PET-OMAD-S (machine-learned potential) run on TiCuAl [P3m1] finished: G_H = 32.93 GPa, Hill-averaged Young's modulus = 89.90 GPa, single-crystal elastic constant C11 = 168.3 GPa, single-crystal elastic constant C12 = 82.77 GPa, single-crystal elastic constant C13 = 69.95 GPa, single-crystal elastic constant C33 = 220.9 GPa
MACE-MPA-0 (machine-learned potential) run on MnSb4 [P-1] finished: G_H = 22.85 GPa, Hill-averaged Young's modulus = 55.97 GPa, highest zone-center phonon frequency of the computed cell = 220.3 cm⁻¹, ν (Hill average) = 0.225, v_L (polycrystal) = 3.126 km/s, v_t (polycrystal) = 1.862 km/s
MEAM (force field) run on Co3Cu2 [Immm] finished: G_H = 58.55 GPa, Hill-averaged Young's modulus = 156.5 GPa, ν (Hill average) = 0.337, v_L (polycrystal) = 5.195 km/s, v_t (polycrystal) = 2.577 km/s, Debye temperature from elastic constants = 382.1 K
PET-OMat-S (machine-learned potential) run on ScTiB4 [Immm] finished: G_H = 227.0 GPa, Hill-averaged Young's modulus = 499.5 GPa, highest zone-center phonon frequency of the computed cell = 832.8 cm⁻¹, ν (Hill average) = 0.100, v_L (polycrystal) = 11.21 km/s, v_t (polycrystal) = 7.475 km/s
PET-OMAD-S+D3(BJ) (machine-learned potential) run on Al5In3P4As4 [P1] finished: G_H = 32.82 GPa, Hill-averaged Young's modulus = 85.71 GPa, highest zone-center phonon frequency of the computed cell = 428.0 cm⁻¹, mixing energy relative to In2PAs and Al2PAs in the Cm structure = 11.14 meV/atom, ν (Hill average) = 0.306, Vickers hardness H_V from an empirical formula = 4.955 GPa
MACE-MPA-0 (machine-learned potential) run on HfZr2S3 [R32] finished: G_H = 95.67 GPa, Hill-averaged Young's modulus = 243.4 GPa, highest zone-center phonon frequency of the computed cell = 289.8 cm⁻¹, mixing energy relative to HfS and ZrS in the P-6m2 structure = -2.057 meV/atom
DFT-PBE run on InGaAlN3 [P3m1] finished: G_H = 81.34 GPa, Hill-averaged Young's modulus = 207.7 GPa, single-crystal elastic constant C11 = 282.2 GPa, single-crystal elastic constant C12 = 94.12 GPa, single-crystal elastic constant C13 = 76.50 GPa
MACE-MPA-0 (machine-learned potential) run on In3GaScAlN6 [Cm] finished: G_H = 56.61 GPa, Hill-averaged Young's modulus = 147.3 GPa, highest zone-center phonon frequency of the computed cell = 649.7 cm⁻¹, mixing energy relative to In3GaAl2N6 and In3GaSc2N6 in the Cm structure = 12.14 meV/atom, ν (Hill average) = 0.301, v_L (polycrystal) = 5.961 km/s
MACE-MPA-0 (machine-learned potential) run on AgCuAl2 [R3m] finished: G_H = 30.25 GPa, Hill-averaged Young's modulus = 81.75 GPa, single-crystal elastic constant C11 = 121.9 GPa, single-crystal elastic constant C12 = 74.68 GPa, single-crystal elastic constant C13 = 67.41 GPa, single-crystal elastic constant C33 = 169.0 GPa
PET-OMat-S (machine-learned potential) run on Hf2CoNiPt2Si4 [Cm] finished: G_H = 69.55 GPa, Hill-averaged Young's modulus = 185.0 GPa, highest zone-center phonon frequency of the computed cell = 535.9 cm⁻¹, mixing energy relative to Hf2CoNi3Si4 and Hf2CoPt3Si4 in the Cm structure = -13.24 meV/atom
PET-OMat-S (machine-learned potential) run on ordered Sn0.5Ge0.25Si0.25 [R3m] finished: G_H = 23.13 GPa, Hill-averaged Young's modulus = 58.96 GPa, single-crystal elastic constant C11 = 70.21 GPa, single-crystal elastic constant C12 = 26.51 GPa, single-crystal elastic constant C13 = 27.47 GPa, single-crystal elastic constant C33 = 91.35 GPa
PET-OMat-S (machine-learned potential) run on TiNb2Mo2N5 [P3m1] finished: G_H = 186.3 GPa, Hill-averaged Young's modulus = 466.2 GPa, single-crystal elastic constant C11 = 543.7 GPa, single-crystal elastic constant C12 = 175.2 GPa, single-crystal elastic constant C13 = 183.6 GPa, single-crystal elastic constant C33 = 647.4 GPa
PET-MAD-S 1.6+D3(BJ) (machine-learned potential) run on Cs2TiBrCl5 [I4mm] finished: G_H = 7.74 GPa, Hill-averaged Young's modulus = 19.80 GPa, single-crystal elastic constant C11 = 26.66 GPa, single-crystal elastic constant C12 = 5.99 GPa, single-crystal elastic constant C13 = 11.87 GPa, single-crystal elastic constant C33 = 21.24 GPa
PBE+D3(BJ) run on SnPtS2Se2 [Pm] finished: G_H = 28.48 GPa, Hill-averaged Young's modulus = 70.73 GPa, ν (Hill average) = 0.242
PET-OMat-S (machine-learned potential) run on RuNiSi [P-62m] finished: G_H = 64.28 GPa, Hill-averaged Young's modulus = 175.0 GPa, single-crystal elastic constant C11 = 316.7 GPa, single-crystal elastic constant C12 = 225.3 GPa, single-crystal elastic constant C13 = 170.8 GPa, single-crystal elastic constant C33 = 213.3 GPa
PET-OMat-S (machine-learned potential) run on MnFeP2 [Pmn21] finished: G_H = 118.6 GPa, Hill-averaged Young's modulus = 290.9 GPa
rigid-ion Morse (force field) run on normal spinel Mg2SnO4 [Fd-3m] finished: G_H = 49.04 GPa, Hill-averaged Young's modulus = 132.5 GPa, single-crystal elastic constant C11 = 173.5 GPa, single-crystal elastic constant C12 = 135.9 GPa, single-crystal elastic constant C44 = 91.14 GPa
DFT-PBEsol run on Pd [Fm-3m] finished: G_H = 51.19 GPa, Hill-averaged Young's modulus = 141.8 GPa, single-crystal elastic constant C11 = 243.5 GPa, single-crystal elastic constant C12 = 186.0 GPa, single-crystal elastic constant C44 = 75.35 GPa, ν (Hill average) = 0.385 [experiment: shear modulus 43.6 GPa (fcc, 298 K, annealed), Young's modulus 123 GPa (polycrystal, 293 K), C11 227.1 GPa (single crystal, 300 K), C12 176.1 GPa (fcc, 0 K), C44 71.73 GPa (fcc, single crystal, 300 K, adiabatic), Poisson's ratio 0.39 (polycrystal, 295 K)]
SevenNet-l3i5+D3(BJ) (machine-learned potential) run on ScAlO3 [R3c] finished: G_H = 98.88 GPa, Hill-averaged Young's modulus = 253.5 GPa, single-crystal elastic constant C11 = 372.3 GPa, single-crystal elastic constant C12 = 174.8 GPa, single-crystal elastic constant C13 = 112.1 GPa, single-crystal elastic constant C33 = 254.8 GPa [experiment: ScAlO3 (perovskite, Pnma): shear modulus 140 GPa (isotropic aggregate value)]
PET-OMat-S (machine-learned potential) run on CaZn3Pd2 [Cmmm] finished: G_H = 37.54 GPa, Hill-averaged Young's modulus = 98.08 GPa, highest zone-center phonon frequency of the computed cell = 233.5 cm⁻¹, mixing energy relative to CaPd5 and CaZn5 in the P6/mmm structure = -273.7 meV/atom, ν (Hill average) = 0.306, v_L (polycrystal) = 4.399 km/s
PET-OMat-S (machine-learned potential) run on TaSiC2 [P3m1] finished: G_H = 81.00 GPa, Hill-averaged Young's modulus = 212.6 GPa, single-crystal elastic constant C11 = 336.1 GPa, single-crystal elastic constant C12 = 108.3 GPa, single-crystal elastic constant C13 = 103.8 GPa, single-crystal elastic constant C33 = 401.2 GPa
DFT-PBEsol run on GaScO3 [R-3] finished: G_H = 82.10 GPa, Hill-averaged Young's modulus = 216.8 GPa, single-crystal elastic constant C11 = 340.4 GPa, single-crystal elastic constant C12 = 174.5 GPa, single-crystal elastic constant C13 = 126.5 GPa, single-crystal elastic constant C33 = 291.2 GPa
revPBE run on beta-GaN finished: G_H = 95.51 GPa, Hill-averaged Young's modulus = 242.3 GPa, single-crystal elastic constant C11 = 249.9 GPa, single-crystal elastic constant C12 = 136.9 GPa, single-crystal elastic constant C44 = 135.8 GPa, ν (Hill average) = 0.269 [experiment: C11 285 GPa (4.7 K, picosecond acoustics); GaN (F-43m): Young's modulus 293 GPa (film, Berkovich nanoindentation), C12 149 GPa (film, 515 nm, 295 K, surface Brillouin scattering), C44 157.7 GPa (film, 515 nm, 295 K, surface Brillouin scattering); GaN (P63mc): shear modulus 120 GPa (isotropic average), Poisson's ratio 0.183 (298 K)]
PET-MAD-S 1.6 (machine-learned potential) run on Y3Ag3Pb2Si [P-62m] finished: G_H = 41.67 GPa, Hill-averaged Young's modulus = 105.9 GPa, single-crystal elastic constant C11 = 124.7 GPa, single-crystal elastic constant C12 = 52.47 GPa, single-crystal elastic constant C13 = 52.65 GPa, single-crystal elastic constant C33 = 127.6 GPa